At the TASK level, CdIn2S4 (Fd-3m) shows a theoretical band gap of 2.78 eV. Experiment gives CdIn2S4 (Fd-3m) a band gap of 2.2 eV (single crystal, 0 K, electrical measurements).

At the r²SCAN level, MgZr2Te3 (R-3m) shows a theoretical band gap of 0.00 eV.